Computed values

crystal, symmetry, case, method, remark, mean atomic volume [Å³ per atom], measured
Ru₄CuRh₃Co₆ intermetallic, Pm, -, PBEsol, -, 12.3, -
Pt₈Zr intermetallic, I4/mmm, -, PET-MAD-S 1.6 (machine-learned potential), -, 15.8, -
YGG (Y₃Ga₅O₁₂), -, -, SevenNet-0 (machine-learned potential), -, 12.0, volume = 11.55 Å³/atom (diffraction)
ZrTi2MoZn2, Cmmm, +3% uniaxial strain along [001], r2SCAN, -, 16.6, -
Zn₂SSe, Cm, [100] axis strained uniaxially by +0.5%, MACE-MPA-0 (machine-learned potential), -, 22.1, -
TlCaF3, Pm-3m, -, SevenNet-l3i5 (machine-learned potential), -, 18.4, -
C5BCl2MnO5, Fdd2, at 2 GPa, r²SCAN+rVV10, -, 14.5, "C5BCl2MnO5 (Fdd2) at ambient pressure: volume = 17.30 Å³/atom (173 K, diffraction)"
titanium vanadium chromium nitride (TiVCr₂N₄), Pmmm, at 4 GPa, PBEsol, doubtful, 8.6, -